PET-MAD-S 1.6 (machine-learned potential) predicts that TiIrGe in F-43m, no. 216 has a longitudinal sound speed in the polycrystalline material of 4.592 km s⁻¹, a shear sound speed (polycrystalline) of 2.094 km s⁻¹ and a Debye temperature derived from elastic moduli of 270.4 K. When TiIrGe (Pnma) is measured, the Debye temperature is 399 K (polycrystal, calorimetric, T^3 term of low-temperature specific heat).

PBEsol gives Ti3FeIrGa3 in P-6 a longitudinal sound speed in the polycrystalline material of 5.541 km s⁻¹, a shear sound speed (polycrystalline) of 3.013 km s⁻¹ and a Debye temperature derived from elastic moduli of 408.5 K.

MACE-MPA-0 (machine-learned potential) predicts that Mg2ScPd in F-43m has a longitudinal sound speed in the polycrystalline material of 4.694 km s⁻¹, a shear sound speed (polycrystalline) of 2.331 km s⁻¹ and a Debye temperature derived from elastic moduli of 290.0 K.

SevenNet-0 (machine-learned potential) predicts that Fe3Ir in Pm-3n has a longitudinal sound speed in the polycrystalline material of 4.833 km s⁻¹, a shear sound speed (polycrystalline) of 1.627 km s⁻¹ and a Debye temperature derived from elastic moduli of 236.4 K.